First-principles data

Crystal  Space group  Case  Theory  Volume [Å³/atom]  observed
Sr₃ZnSb₂O₉  P3̄m1, No. 164  -  r2SCAN  12.9  -
Ag₂Ge₃  P6₃/mmc, No. 194  -  rVV10  20.9  -
Co₄Cu₃  I4/mmm, No. 139  -  EAM (force field)  11.4  -
MoSiO₂  P3m1, No. 156  under 2 GPa  r2SCAN+rVV10  11.2  -
C₆H₄N₂Se  P2₁/c, No. 14  under 3 GPa  rVV10  10.4  C6H4N2Se (P21/c) at ambient pressure: volume 12.63 Å³/atom (291 K, diffraction)
Rh₄Ga₃Ge  R3, No. 146  -  r2SCAN  14.2  -
BaLi2Ga  R-3m  -  PET-OMAD-S (machine-learned potential)  25.8  -
MgCuF₆  C2/m, No. 12  -  PBEsol  13.3  -
Nb₄MgC₂As  P6̄m2, No. 187  -  BEEF-vdW  15.3  -
AuCuGaAl  F4̄3m, No. 216  -  N12  15.2  -
ordered Zr₀.₅Ti₀.₅NiSi  P4̄m2, No. 115  -  PBEsol  15.0  -
FeSn₂ (iron distannide)  Fmmm, No. 69  -  SevenNet-0 (machine-learned potential)  18.6  FeSn2 (I4/mcm): volume 18.92 Å³/atom (295 K, diffraction)